Compound	Space group	Case	Functional	Atomic volume [Å³/atom]	experiment
Mg₄TeSe₂S	P4̄m2, tetragonal	-	r²SCAN	27.0	-
Mo2Cr21C6	Fm-3m	no spin	r²SCAN	10.2	-
ZrSe5	Cmcm	-	r2SCAN+rVV10	26.3	-
(SOF₃)(PF₆)	Pnma, orthorhombic	-	HSE06+D3	13.2	-
barium titanium oxide (Ba₂Ti₃O₈)	C2/m, monoclinic	-	r2SCAN+U	14.5	-
Ba3(PO4)2	R-3m	-	r²SCAN	14.7	volume = 14.64 Å³/atom (diffraction)
β-GaO(OH)	Pmn21	-	r²SCAN	7.9	GaO(OH) (Pnma): volume = 8.22 Å³/atom (293 K, diffraction)
ruthenium niobium oxide (RuNbO₄)	I4₁md, tetragonal	-	r²SCAN	11.2	-
V₂SnC MAX phase	-	-	r²SCAN	13.5	-
Y-Ni-Al compound YNiAl₅	P4/mmm, tetragonal	-	r²SCAN	17.2	-
Th2PtP2	P63/mmc	-	r²SCAN	22.2	-
thulium cobalt iodide (TmCoI)	P3̄m1, trigonal	-	r2SCAN+rVV10	25.6	-